DFT results

Within HSE06, triclinic ordered Al0.5Ga1.5SeSTe (P1) is found to have a formation energy of -0.73 eV/atom.
ZrTaSi (P-62m) was studied in mBEEF (remark: doubtful: it includes the strain energy of another functional's geometry), where its formation energy equals -0.60 eV/atom.
PdAuCu4Al6 (I4/mmm) was studied in PBEsol, where its formation energy equals -0.32 eV/atom.
TiRh2Au6 (Immm) was studied in PBEsol, where its formation energy equals -0.14 eV/atom.
Within PBEsol, La2AgCu (Pmc21) is found to have a formation energy of -0.17 eV/atom.
CuSiO3 (Pmma) was studied in r2SCAN+D3(BJ) (remark: not the ground state), where its formation energy equals -2.10 eV/atom.
orthorhombic WTi3O8 (Immm) was studied in PBEsol (remark: doubtful), where its formation energy equals -2.81 eV/atom.
Within r2SCAN, orthorhombic AgMnZrS4 (Imma) (remark: not the ground state) is found to have a formation energy of -1.13 eV/atom.
An atomically thin sheet of monoclinic ordered PtS0.5Se1.5 (Pm) (1L nanosheet) was studied in r2SCAN+rVV10, where its formation energy equals -0.37 eV/atom.
triclinic Ag7Cu2 (P-1) was studied in r2SCAN, where its formation energy equals 0.07 eV/atom.
kotulskite (PdTe) (P63/mmc) was studied in HSE06 (remark: doubtful: it includes the strain energy of another functional's geometry), where its formation energy equals -0.47 eV/atom. In the lab, it shows a formation enthalpy of -37.7 kJ/mol (kotulskite, 298.15 K).
Within MACE-MPA-0+D3(BJ) (machine-learned potential), orthorhombic ordered Cd0.5Zn0.5O (Pna21) is found to have a formation energy of -1.36 eV/atom.
Within PBEsol, Cu2MnSiS4 (I-42m) is found to have a formation energy of -0.52 eV/atom.
Within r2SCAN, orthorhombic Ru5Ni3Ir3Co (Imm2) is found to have a formation energy of 0.08 eV/atom.
Within PBEsol, Zr5Al3 (Fmmm) is found to have a formation energy of -0.33 eV/atom. In experiments on Zr5Al3 (I4/mcm), the formation enthalpy is -384 kJ/mol (Knudsen effusion).
Within OFR2, CPb3 (Pmmn) (remark: doubtful: it includes the strain energy of another functional's geometry) is found to have a formation energy of 0.77 eV/atom.